wurtzite-derived MnGeN2 was studied in HSE06 hybrid DFT, where its calculated energy gap equals 2.81 eV. Experimentally, it has a band gap of 2.5 eV (powder, diffuse reflectance).